Computed values

Compound & Symmetry & Case & Functional & Remark & Result & experiment \\
\hline
Hf2VRu3Si3 & Amm2 & - & SevenNet-0 (machine-learned potential) & - & K0 199 GPa & - \\
MnCoPtPd & Pmm2 & ε_[100] = -1%, uniaxial & DFT-PBE & - & V/N 13.9 Å^3/atom & - \\
HgZn3S4 & P3m1 & +0.75% biaxial strain in the (0001) plane & DFT-PBE & doubtful & relative permittivity εr (electronic contribution, averaged over directions) 6.935; static refractive index n(0) averaged over directions 2.633 & - \\
Ag2PbAsI & P3m1 & under biaxial strain of +1.5% in the (0001) plane & SCAN & - & strain energy per atom 1.975 meV per atom; average in-plane normal stress (+ tensile, − compressive) 0.841 GPa & - \\
MnP-type NiGe & - & under biaxial strain of -2% in the (001) plane & DFT-PBEsol & - & cell parameter a 5.192 Å; unit cell dimension b 3.390 Å; lattice constant c 5.881 Å; volumetric mass density 8.427 g/cm3; ⟨dNN⟩ 2.314 Å; shortest center-to-vertex distance in the Ge coordination polyhedron 2.314 Å & NiGe (Pnma): a = 5.381, b = 3.428, c = 5.811 Å (diffraction, on the paper's own axes) \\
high-temperature clinoenstatite (MgSiO3) & C2/c & - & DFT-PBEsol & - & cell parameter a 10.09 Å; unit cell dimension b 8.729 Å; lattice constant c 5.321 Å; volumetric mass density 3.080 g/cm3; ⟨dNN⟩ 1.703 Å; lattice angle β of the conventional cell 112.5 deg & MgSiO3 (phase not stated): density = 3.16 g/cm³ \\
Co2NiSn2S2 & C2/m & - & RPBE & doubtful: it includes the strain energy of another functional's geometry & enthalpy of formation -0.22 eV atom⁻¹ & - \\
Mg3PAs & Pmm2 & +3% biaxial (010) strain at constant perpendicular cell length & DFT-PBEsol & doubtful & relative permittivity εr (electronic contribution, averaged over directions) 8.310 & - \\
alpha-SnO & - & under biaxial strain of -2.4% in the (001) plane & PBE+D3(BJ) & - & V/N 16.9 Å^3/atom & unstrained SnO (P4/nmm): volume = 17.48 Å³/atom (diffraction) \\
AuAg & P-6m2 & - & WC & doubtful: it includes the strain energy of another functional's geometry & ΔE relative to the CuPt-type structure 4.10 meV per atom & - \\
Ni6CSi2 & P-62m & - & DFT-PBEsol & - & density of electronic states g(E) within roughly 0.2 eV on either side of the Fermi level 0.288 states/eV per atom & - \\
ordered BaZr0.5Ti0.5O3 & Fm-3m & - & DFT-PBEsol & without LO-TO splitting & highest-frequency Γ mode without LO–TO splitting 780 cm-1 & - \\
ordered W0.75Mo0.25Ge0.25Si1.75 & Amm2 & - & PET-OMat-S (machine-learned potential) & - & V/N 13.9 Å^3/atom & - \\
RhCoAl2 & P4/mmm & - & SevenNet-0 (machine-learned potential) & without LO-TO splitting & highest-frequency Γ mode without LO–TO splitting 351 cm-1 & - \\
cubic BaTiO3 & Pm-3m & -1.6% uniaxial strain along [110] & DFT-PBE & - & V/N 13.0 Å^3/atom & unstrained BaTiO3 (Pm-3m): volume = 13.61 Å³/atom (diffraction) \\
TeI & - & freestanding sheet, biaxially strained in plane by +1.5% & DFT (r2SCAN) & - & CBM depth below vacuum 4.56 eV & - \\
ordered In0.2Ga0.8N & Imm2 & - & DFT-PBE & doubtful & harmonic mean of the directional hole effective masses 0.292 m_e & - \\
ordered Sn0.2Si0.8C & R3m & +4.5% biaxial (0001) strain at constant perpendicular cell length & GFN1-xTB (tight binding) & - & strain energy per atom 68.78 meV per atom; average in-plane normal stress (+ tensile, − compressive) 18.90 GPa & - \\
Zn3Al2Ge3N8 & Pm & ε_[100] = -0.8%, uniaxial & DFT-PBEsol & - & first-shell Ge bond distance (max.) 1.980 Å; mean transverse strain ε_trans 0.285 % & - \\
ordered WS1.25Se0.75 & Pm & Pm site ordering, fraction of unlike pairs = 45% & SCAN & doubtful: it includes the strain energy of another functional's geometry & enthalpy of formation -0.72 eV atom⁻¹ & - \\
CaMg3H8 & Immm & at p = 3 GPa & PBE+D3(BJ) & - & harmonic mean of the directional hole effective masses 0.785 m_e & - \\
Mg2CdZnO4 & P3m1 & P3m1 order with 40% unlike pairs & SevenNet-0 (machine-learned potential) & - & relative energy vs. the P3m1 ordering with 20% heteroatomic pairs 0.844 meV per atom & - \\
HfTiNbN3 & Cmcm & - & DFT-PBEsol & - & density of electronic states g(E) within roughly 0.4 eV on either side of the Fermi level 0.420 states/eV per atom; total-energy difference E − E(ordered I4mm) 4.749 meV per atom & - \\
Cu3Sn4O12 & Im-3 & - & WC & - & density of electronic states g(E) within roughly 0.4 eV on either side of the Fermi level 0.315 states/eV per atom; spin polarisation in the vicinity of the Fermi level 36.31 %; largest local spin magnetic moment μ_spin 0.181 μ_B & - \\
InAl2N3 & P-3m1 & - & DFT (r2SCAN) & - & theoretical minimum vertical band gap 2.035 eV & - \\
Ba2SrZr2SnO9 & P3m1 & under biaxial strain of -2% in the (0001) plane & DFT-PBE & - & harmonic mean of the directional hole effective masses 1.193 m_e; average in-plane normal stress (+ tensile, − compressive) -6.014 GPa & - \\
Cr3GaB4 & Pmmm & - & DFT-PBE & - & density of electronic states g(E) within roughly 0.2 eV on either side of the Fermi level 0.580 states/eV per atom & - \\
TiSn3O8 & P2 & - & DFT-PBEsol & - & average nearest-neighbor distance at the 6-coordinate Ti site 1.981 Å & - \\
Ag2ZnO2 & P2_1/c & lattice parameters set to Na2ZnO2 values & PW91 & - & theoretical band-gap energy 0.00 eV & - \\
Pb2PNbO6 & Pmm2 & - & DFT-PBEsol & - & enthalpy of formation -1.77 eV atom⁻¹ & - \\
Ga2AlAs3 & P3m1 & lattice parameters set to In2AlAs3 values & PET-OMat-S (machine-learned potential) & - & K0 28 GPa & - \\
Cd6S2Se3Te & P31m & - & MACE-MPA-0 (machine-learned potential) & - & K0 42 GPa & - \\